Simulation summary

Measurements on Y2O3 (Ia-3) find a Poisson's ratio of 0.31 (ceramic), a longitudinal speed of sound of 6.876 km/s (polycrystal, 99.99% dense, ultrasonic pulse-echo), a transverse speed of sound of 3.712 km/s (polycrystal, 99.7% dense, ultrasonic) and a Debye temperature of 460 K (approximate). According to PET-OMAD-S (machine-learned potential), A-type Y2O3 [P-3m1] has an elastic constant C44 of 79.57 GPa, a Poisson's ratio (Voigt–Reuss–Hill average) of 0.352, a longitudinal sound velocity v_l (polycrystalline) of 6.117 km/s, a polycrystalline shear wave velocity of 2.924 km/s and a Debye temperature from elastic constants of 413.9 K.

According to PET-OMAD-S (machine-learned potential), CdZn2S3 [I-4m2, #119] has an elastic constant C44 of 36.94 GPa, a Poisson's ratio (Voigt–Reuss–Hill average) of 0.329, a longitudinal sound velocity v_l (polycrystalline) of 4.854 km/s, a polycrystalline shear wave velocity of 2.450 km/s and a Debye temperature from elastic constants of 296.8 K.

Measurements on CdF2 (Fm-3m) find a C44 of 21.7 GPa (fluorite, single crystal, 300 K, ultrasonic), a Poisson's ratio of 0.358 (fluorite, 295 K, Hill average of single-crystal constants, ultrasonic pulse), a longitudinal speed of sound of 4.829 km/s (fluorite, 295 K, Hill average of single-crystal constants, ultrasonic pulse), a transverse speed of sound of 2.26 km/s (fluorite, 295 K, Hill average of single-crystal constants, ultrasonic pulse) and a Debye temperature of 317 K (CaF2 type, 298 K, diffraction, X-ray Debye-Waller factors). At the PBEsol level, fluorite cadmium fluoride shows an elastic constant C44 of 21.69 GPa, a Poisson's ratio (Voigt–Reuss–Hill average) of 0.368, a longitudinal sound velocity v_l (polycrystalline) of 4.887 km/s, a polycrystalline shear wave velocity of 2.231 km/s and a Debye temperature from elastic constants of 317.7 K.

Experiment gives TiNbCN (alloy, Fm-3m) a Poisson's ratio of 0.22 (sound velocity). At the PET-OMat-S (machine-learned potential) level, TiNbCN [I41md, #109] shows an elastic constant C44 of 142.7 GPa, a Poisson's ratio (Voigt–Reuss–Hill average) of 0.246, a longitudinal sound velocity v_l (polycrystalline) of 8.665 km/s, a polycrystalline shear wave velocity of 5.028 km/s and a Debye temperature from elastic constants of 755.4 K.

At the PET-OMat-S (machine-learned potential) level, HfRuNiSi2 [I-4m2, #119] shows an elastic constant C44 of 79.10 GPa, a Poisson's ratio (Voigt–Reuss–Hill average) of 0.310, a longitudinal sound velocity v_l (polycrystalline) of 5.714 km/s, a polycrystalline shear wave velocity of 3.000 km/s and a Debye temperature from elastic constants of 409.5 K.

At the PBEsol level, NaCl-type barium selenide shows an elastic constant C44 of 15.57 GPa, a Poisson's ratio (Voigt–Reuss–Hill average) of 0.259, a longitudinal sound velocity v_l (polycrystalline) of 3.737 km/s, a polycrystalline shear wave velocity of 2.131 km/s and a Debye temperature from elastic constants of 215.1 K.

At the r2SCAN level, NiAg2Al [F-43m] (on the lattice of NiCu2Al) shows an elastic constant C44 of 136.6 GPa, a max. atomic spin moment m_s of 0.000 Bohr magnetons and a Poisson's ratio (Voigt–Reuss–Hill average) of 0.444.

Experiment gives TiB2 (P6/mmm) a C44 of 250 GPa (hexagonal, single crystal, 298 K), a Poisson's ratio of 0.111 (single crystal, 300 K, rectangular parallelepiped resonance), a longitudinal speed of sound of 11.3 km/s (ceramic, average over several tests, plate impact tests), a transverse speed of sound of 7000 m/s, or 7 km/s (ceramic) and a Debye temperature of 820 K (calorimetric, low-temperature heat capacity). According to PBEsol, AlB2-type titanium diboride has an elastic constant C44 of 274.6 GPa, a highest zone-center phonon frequency of the computed cell of 910.5 cm^-1, a Poisson's ratio (Voigt–Reuss–Hill average) of 0.119, a longitudinal sound velocity v_l (polycrystalline) of 11.68 km/s, a polycrystalline shear wave velocity of 7.683 km/s and a Debye temperature from elastic constants of 1233 K.

Experiment gives Si (Fd-3m) a longitudinal speed of sound of 8.929 km/s (298 K, quasi-isotropic) and a transverse speed of sound of 5.34 km/s. Experiment gives Si (diamond type, Fd-3m) a Debye temperature of 625 K. Experiment gives Si (phase not stated) a Poisson's ratio of 0.22 (isotropic average). According to PET-OMAD-S (machine-learned potential), beta-tin silicon [I41/amd, #141] has an elastic constant C44 of 56.47 GPa, a highest zone-center phonon frequency of the computed cell of 363.1 cm^-1, a Poisson's ratio (Voigt–Reuss–Hill average) of 0.318, a longitudinal sound velocity v_l (polycrystalline) of 7.475 km/s, a polycrystalline shear wave velocity of 3.861 km/s and a Debye temperature from elastic constants of 521.4 K.

According to PET-OMAD-S (machine-learned potential), HfNi2Si2 [I4/mmm] has an elastic constant C44 of 90.69 GPa, a Poisson's ratio (Voigt–Reuss–Hill average) of 0.327, a longitudinal sound velocity v_l (polycrystalline) of 5.504 km/s, a polycrystalline shear wave velocity of 2.791 km/s and a Debye temperature from elastic constants of 393.6 K.

According to PBEsol, Ca2PbN2 [I4/mmm] has an elastic constant C44 of 60.31 GPa, a Poisson's ratio (Voigt–Reuss–Hill average) of 0.204, a longitudinal sound velocity v_l (polycrystalline) of 5.170 km/s, a polycrystalline shear wave velocity of 3.152 km/s and a Debye temperature from elastic constants of 402.9 K.

Experimentally, MgTiO3 (R-3) at ambient pressure has a Debye temperature of 687 K (from elastic constants, from the density and sound velocities measured by Liebermann). Experimentally, MgTiO3 (ilmenite structure, R-3) at ambient pressure has a longitudinal speed of sound of 8.38 km/s (polycrystal) and a transverse speed of sound of 4.49 km/s (polycrystal). According to PET-OMAD-S (machine-learned potential), geikielite (magnesium titanate) (under 7.5 GPa) has an elastic constant C44 of 93.65 GPa, a Poisson's ratio (Voigt–Reuss–Hill average) of 0.298, a longitudinal sound velocity v_l (polycrystalline) of 8.961 km/s, a polycrystalline shear wave velocity of 4.810 km/s and a Debye temperature from elastic constants of 747.6 K.

According to PET-OMAD-S (machine-learned potential), CuTlTe2 [I-42d, #122] has an elastic constant C44 of 21.43 GPa, a Poisson's ratio (Voigt–Reuss–Hill average) of 0.345, a longitudinal sound velocity v_l (polycrystalline) of 3.046 km/s, a polycrystalline shear wave velocity of 1.482 km/s and a Debye temperature from elastic constants of 158.2 K.

Measurements on InN (P63mc) find a nanoindentation hardness of 8.8 GPa (295 K, nanoindentation on the basal faces) and a Debye temperature of 660 K (298 K). Measurements on InN (P63mc) find a C44 of 55 GPa (film, grazing-incidence inelastic x-ray scattering). At the PET-OMAD-S (machine-learned potential) level, wurtzite InN [P63mc] shows an elastic constant C44 of 44.32 GPa, a Poisson's ratio (Voigt–Reuss–Hill average) of 0.329, an empirically predicted hardness H_V of 7.544 GPa, a longitudinal sound velocity v_l (polycrystalline) of 5.338 km/s, a polycrystalline shear wave velocity of 2.693 km/s and a Debye temperature from elastic constants of 360.4 K.

At the r2SCAN level, MoRu2Al [Fm-3m] shows an elastic constant C44 of 121.1 GPa, a polarization-averaged intraband plasma energy of 3.877 eV, a direction-averaged ρλ of 10.69 10⁻¹⁶ Ω m², a Poisson's ratio (Voigt–Reuss–Hill average) of 0.334, a longitudinal sound velocity v_l (polycrystalline) of 6.392 km/s and a polycrystalline shear wave velocity of 3.191 km/s.

At the PBEsol level, Heusler ScNi2Sn [Fm-3m, #225] shows an elastic constant C44 of 80.74 GPa, a Poisson's ratio (Voigt–Reuss–Hill average) of 0.323, a longitudinal sound velocity v_l (polycrystalline) of 5.278 km/s, a polycrystalline shear wave velocity of 2.698 km/s and a Debye temperature from elastic constants of 367.1 K.